cubic TiAl<sub>3</sub>, +1.5% shear strain between [110] and [001] by r2SCAN → lowest optical phonon at the zone centre (negative if imaginary) 270.4 cm⁻¹
ZrPd2Al in Immm by r2SCAN+SOC → density of states within about 0.4 eV of the Fermi level 0.550 states/eV per atom
MgZn2As2 in P-3m1 by SevenNet-l3i5 (machine-learned potential) (remark: without LO-TO splitting) → top optical phonon 175 cm⁻¹
ScGe<sub>2</sub>InSe<sub>5</sub> in P3m1 by rVV10 → energy of formation -0.67 eV per atom
Pt2Al3 in P-3m1 by MACE-MPA-0 (machine-learned potential) → lowest optical phonon at the zone centre (negative if imaginary) 99.02 cm⁻¹
MgAu<sub>2</sub>SnTe<sub>4</sub> in I-4 by PBEsol → elastic constant C44 18.40 GPa, Poisson's ratio (Hill average) 0.373, longitudinal speed of sound in a polycrystal 3.114 km/s, transverse speed of sound in a polycrystal 1.401 km/s, elastic Debye temperature 147.8 K
Pb<sub>6</sub>Se<sub>5</sub>Te in C2/m by r2SCAN+SOC (remark: doubtful: it includes the strain energy of another functional's geometry) → energy of formation -0.54 eV per atom
inverse Heusler Fe<sub>2</sub>NiSi by r2SCAN+rVV10 → volume 11.0 Å³ per atom
HfIrCu in Cmcm, -1.6% biaxial strain in the (010) plane by r2SCAN (remark: without LO-TO splitting) → top optical phonon 250 cm⁻¹
CsK<sub>2</sub>Ag<sub>3</sub>C<sub>6</sub> in C2/m by r2SCAN+rVV10 → hole mass (harmonic mean over directions) 0.991 m_e
1T-TiSe<sub>2</sub> by HSE06+D3(BJ) → volume 20.2 Å³ per atom [measured: volume = 21.60 Å³/atom (diffraction)]
InGa<sub>2</sub>P<sub>3</sub> in P3m1, +1.6% biaxial strain in the (0001) plane, other dimensions held by DD-PBE0 → calculated smallest direct gap 1.300 eV